Computed values

With HSE06 with 50% exact exchange, we obtain for Al2Au7Li (I4/mmm) (share: 50) a HSE06 band gap with 50% exact exchange of 0.00 eV.

With DFT (r2SCAN), we obtain for Th2MnC4 (Ibam) a ρ of 9.25 g/cc, a signed distance to the hull of all other phases (positive above) of 32 meV per atom, a cohesion energy of 6.82 eV/atom and a DOS(EF) of 0.38 per eV per atom.

With r2SCAN+U, we obtain for Ti2HfO6 (C2/m) a magnetic moment of 0.00 μB/atom.

With DFT (r2SCAN), we obtain for Al6C3N2 (R-3m) a ΔHf of -0.63 eV/atom.

With PBEsol+DMFT at 600 K with a fixed double counting, we obtain for CuAlCr4S8 (F-43m) a minimum of the magnetic-ion character at the VBM and at the CBM (DMFT, 0 if gapless or if the gap is set by a wide band) of 30 %.

Calculations on V2GeN (P63/mmc) with DFT (r2SCAN) yield a ΔHf of -0.81 eV/atom.

With PBEsol+DMFT at 600 K, paramagnetic, we obtain for Ruddlesden-Popper Fe2Sr3O6 (I4/mmm) a largest instantaneous local magnetic moment along one axis from DMFT of 4.67 μB, a largest screened local moment along one axis from paramagnetic DMFT of 4.64 μB and a DMFT band gap in the paramagnetic phase of 2.2 eV.

Calculations on KAs4O6N3 (P6/mmm) with DFT (r2SCAN) yield a magnetic moment of 0.00 μB/atom.

Calculations on the (01-18) surface plane of Co8MgSc3 (R3m) with DFT (r2SCAN) yield a surface energy of 2.10 J/m².

With DFT (r2SCAN), we obtain for perovskite gadolinium scandate a ΔHf of -3.81 eV/atom.

Calculations on chalcopyrite cadmium germanium arsenide with r2SCAN+rVV10 yield a theoretical minimum vertical gap between the valence and conduction bands of 0.16 eV. Experimentally, it has a band gap of 0.53 eV.

With DFT (r2SCAN), we obtain for Ho5Re2O12 (C2/m) (remark: 4f moments left out; the magnetic order is undecided) a max. atomic moment of 0.23 μB, a Js of 0.05 T and an energy change from FM to the most stable non-FM ordering of -3.6 meV per magnetic atom.